{"compound": "BaSiF6", "space_group": "Fm-3m", "method": "hybrid DFT (HSE06)", "mean atomic volume [Å³ per atom]": 19.7, "experiment": "BaSiF6 (R-3m): volume 13.08 Å³/atom (diffraction)"}
{"compound": "MgLaNi2Si2", "space_group": "P-3m1", "system": "neutral Mg-on-La antisite, 24-atom cell", "method": "HISS", "DOS within ~0.4 eV of E_F [states/eV per atom]": 0.392}
{"compound": "MnAlSi", "space_group": "Pnma", "method": "PET-OMat-S (machine-learned potential)", "mean atomic volume [Å³ per atom]": 12.1}
{"compound": "Pt₄Cu₃Al", "space_group": "C2/m, No. 12", "system": "Au_Pt defect, substitution level 1/16", "method": "hybrid DFT (HSE06)", "DOS within ~0.4 eV of E_F [states/eV per atom]": 0.268}
{"compound": "BaPd4SnP2", "space_group": "P4/mmm", "system": "neutral P vacancy, 32-atom cell, from the pure elements", "method": "DFT (PBEsol)", "E_f [eV]": 1.58}
{"compound": "MgAu₆Zn₅", "space_group": "C2/m, No. 12", "method": "DFT (PBEsol)", "DOS within ~0.4 eV of E_F [states/eV per atom]": 0.239}
{"compound": "Pd3Te3Se", "space_group": "Cm", "method": "r2SCAN+D3(BJ)", "heat of formation [eV atom⁻¹]": -0.31}
{"compound": "Pt₂In₃", "space_group": "P3̄m1, No. 164", "system": "Fe_In defect (6-fold site), with 5.56% iron", "method": "PBEsol+DMFT", "largest long-lived d-shell local moment in the paramagnetic state [μB]": 3.456, "max. instantaneous d moment [μB]": 3.541}
{"compound": "Sn₆Ge₁₄As", "space_group": "Cm, No. 8", "system": "two dopants in close proximity", "method": "DFT (PBEsol)", "remark": "doubtful", "pair binding energy (negative = bound) [eV]": 0.184}
{"compound": "WMoSeTe3", "space_group": "P3m1", "method": "rVV10", "calculated max. energy gap near E_F [eV]": 0.365, "calculated E_LUMO − E_HOMO [eV]": 0.365}
{"compound": "SrCo₂Ga₂(100)", "space_group": "I4/mmm, No. 139", "system": "film 6.2 angstroms in thickness", "method": "hybrid DFT (HSE06)", "remark": "doubtful", "spin polarisation of the electronic states near the Fermi level [%]": -2.70}
{"compound": "CoPtCu₄(101̄0)", "space_group": "P3̄m1, No. 164", "system": "film 6.7 angstroms in thickness", "method": "optPBE-vdW", "WF [eV]": 4.94}
{"compound": "HfTa2C2", "space_group": "Immm", "system": "(010) surface, 6.5 Å film", "method": "r2SCAN+D3(BJ)+SOC", "surface energy σ [J m-2]": 2.67}
{"compound": "Hf2RhZn", "system": "(110) film, about 9 Å thick, with Cu for the outermost Rh", "method": "HSEsol", "calculated E_g [eV]": 0.00}
{"compound": "PtIn₅", "space_group": "I4/mcm, No. 140", "method": "BEEF-vdW", "DOS within ~0.4 eV of E_F [states/eV per atom]": 0.295}
{"compound": "rhombohedral BaTiO3", "space_group": "R3m", "method": "DFT (r2SCAN)", "remark": "doubtful: two programs disagree under PBEsol", "polycrystalline shear modulus in the Voigt-Reuss-Hill approximation [GPa]": 53.70, "Young's modulus E in the Hill approximation [GPa]": 139.4, "Voigt-Reuss-Hill Poisson ratio ν_VRH": 0.298, "speed of sound (longitudinal, polycrystalline) [km/s]": 5.600, "polycrystalline transverse sound velocity [km/s]": 3.006, "Debye characteristic temperature from elastic data [K]": 424.6, "experiment": "BaTiO3 (P4mm): shear modulus 38 GPa (ceramic, 298 K, about 99% dense, ultrasonic), Young's modulus 113 GPa (piezoelectric ceramic), longitudinal speed of sound 5.65 km/s (density 5.5 g/cm3), transverse speed of sound 3160 m/s (298 K, poled ceramic, constant D); BaTiO3 (tetragonal, P4mm): Poisson's ratio 0.332 (polycrystal, 293 K, isotropic average from single-crystal data)"}
{"compound": "MgNbRuAl", "space_group": "F4̄3m, No. 216", "method": "DFT (PBEsol)", "B_0 [GPa]": 164}
{"compound": "Ti4Nb4Ir", "space_group": "I4/mmm", "system": "(110) surface, 13.6 Å film", "method": "HSEsol", "WF [eV]": 4.95}
{"compound": "Ti2Pd2In", "system": "(100) film, about 11 Å thick (on the ordered crystal's own axes), with Pt for the outermost Pd", "method": "hybrid DFT (HSE06)", "remark": "doubtful: the cells may be in different spin or electronic states, so their differences needn't come from the stated change", "WF [eV]": 4.00}
{"compound": "CsKS", "space_group": "P4/nmm", "system": "neutral O interstitial, 24-atom cell", "method": "RS-DDH", "calculated max. energy gap near E_F [eV]": 4.264, "calculated E_LUMO − E_HOMO [eV]": 4.264}
{"compound": "Ti₂Sn₃Se₁₀", "space_group": "P1̄, No. 2", "method": "rVV10", "DOS within ~0.4 eV of E_F [states/eV per atom]": 0.420}
{"compound": "Pb₅STe₄", "space_group": "Immm, No. 71", "method": "SevenNet-l3i5 (machine-learned potential)", "Debye characteristic temperature from elastic data [K]": 166.1}
{"compound": "Sc₂SbSe(112̄0)", "space_group": "R3̄m, No. 166", "system": "film 9.9 angstroms in thickness", "method": "hybrid DFT (HSE06)", "remark": "doubtful: it includes the strain energy of another functional's geometry", "surface energy σ [J m-2]": 0.89}
{"compound": "PdAgO₂", "space_group": "C2/m, No. 12", "method": "DFT (PBEsol)", "calculated max. energy gap near E_F [eV]": 0.221, "calculated E_LUMO − E_HOMO [eV]": 0.221}
{"compound": "URu₂Si₂(100)", "space_group": "I4/mmm, No. 139", "system": "film 4.1 angstroms in thickness", "method": "DFT-LDA", "remark": "not the ground state; doubtful: it includes the strain energy of another functional's geometry", "surface energy σ [J m-2]": 2.44}
{"compound": "LaZrSi", "space_group": "P4/nmm", "method": "TPSS", "DOS within ~0.4 eV of E_F [states/eV per atom]": 1.202}
{"compound": "RhNiZn₂", "space_group": "Fm3̄m, No. 225", "method": "PET-OMat-S (machine-learned potential)", "heat of formation [eV atom⁻¹]": -0.33}
{"compound": "EuVO4", "space_group": "I41/a", "method": "TM", "highest spin magnetic moment among all atomic sites [μB]": 5.885}
{"compound": "Mn₂FeCo(100)", "space_group": "I4/mmm, No. 139", "system": "film 3.4 angstroms in thickness", "method": "DFT (PBEsol)", "⟨d_NN⟩ [Å]": 2.307, "slab thickness between the outermost nuclei [Å]": 2.306, "minimum interatomic distance [Å]": 2.226}
{"compound": "In₄Al₃Sb₇", "space_group": "Cm, No. 8", "system": "neutral V_In defect (site 1 of 4), cell size N_atoms = 42", "method": "SCAN+rVV10", "remark": "doubtful: the moment doesn't fit the electron count, so bands are partly filled on this k-mesh", "total spin magnetic moment of the cell [μB]": 0.556, "highest spin magnetic moment among all atomic sites [μB]": 0.072}
{"compound": "TiBi₂FeO₆", "space_group": "R3, No. 146", "system": "neutral V_Bi defect (site 1 of 2), cell size N_atoms = 30", "method": "r2SCAN+rVV10", "calculated max. energy gap near E_F [eV]": 1.651, "calculated E_LUMO − E_HOMO [eV]": 1.651}
{"compound": "Co₂Pt(110)", "space_group": "I4/mmm, No. 139", "system": "film 7.4 angstroms in thickness", "method": "DFT (r2SCAN)", "DOS within ~0.2 eV of E_F [states/eV per atom]": 0.887, "spin polarisation of the electronic states near the Fermi level [%]": -60.15, "highest spin magnetic moment among all atomic sites [μB]": 2.161}